First-principles data

Compound	Symmetry	Case	Functional	Remark	Highest zone-center phonon [cm-1]	expt.
KScSn2O6	P4/mmm	-	DFT-PBEsol	without LO-TO splitting	819	-
MgHgZn2Te4	No. 115	-2.25% uniaxial strain along [100]	PET-OMat-S (machine-learned potential)	without LO-TO splitting	276	-
RuNiGe	No. 194	-	PET-OMat-S (machine-learned potential)	without LO-TO splitting	265	-
Na2TaNbO6	No. 148	-	SevenNet-0 (machine-learned potential)	without LO-TO splitting	899	-
Pt3Zn3SnSb	No. 25	-	PET-MAD-S 1.6 (machine-learned potential)	doubtful: it relaxed to a cell whose proportions differ from the given one's by over 8%; without LO-TO splitting	212	-
SrZrS2F2	No. 99	-	SevenNet-0 (machine-learned potential)	without LO-TO splitting	408	-
Mg2Zn2Se3Te	No. 6	-	PET-OMAD-S (machine-learned potential)	without LO-TO splitting	299	-
Mg5ZnO6	No. 65	at 2.5 GPa	DFT-PBEsol	without LO-TO splitting	569	-
Co2PdNiP2	No. 189	-	SevenNet-l3i5 (machine-learned potential)	without LO-TO splitting	468	-
trigonal Te	-	+3% biaxial strain in the (0001) plane	DFT (LDA)	without LO-TO splitting	128	unstrained Te (crystalline tellurium (helical chains), P3121): highest zone-centre phonon = 144 cm⁻¹ (Raman spectroscopy)
CaF2	Fm-3m	-	DFT-PBE	without LO-TO splitting	307	highest zone-centre phonon = 320 cm⁻¹ (fluorite, Raman spectroscopy)
1T-PtS2	P-3m1	-	DFT (LDA)	without LO-TO splitting	339	PtS2 (P-3m1): highest zone-centre phonon = 343 cm⁻¹ (film, Raman)
CuInSe2	C2/m	-	DFT-PBE	without LO-TO splitting	162	CuInSe2 (I-42d): highest zone-centre phonon = 212 cm⁻¹ (unpolarised far-infrared reflectivity)
Sc6GaTe2	No. 189	-	SevenNet-l3i5 (machine-learned potential)	without LO-TO splitting	216	-
AgInTe2	I-42d	-	PBE+D3	without LO-TO splitting	167	highest zone-centre phonon = 168 cm⁻¹ (far-infrared reflectivity)
FePdB	No. 46	-	MACE-MPA-0 (machine-learned potential)	without LO-TO splitting	418	-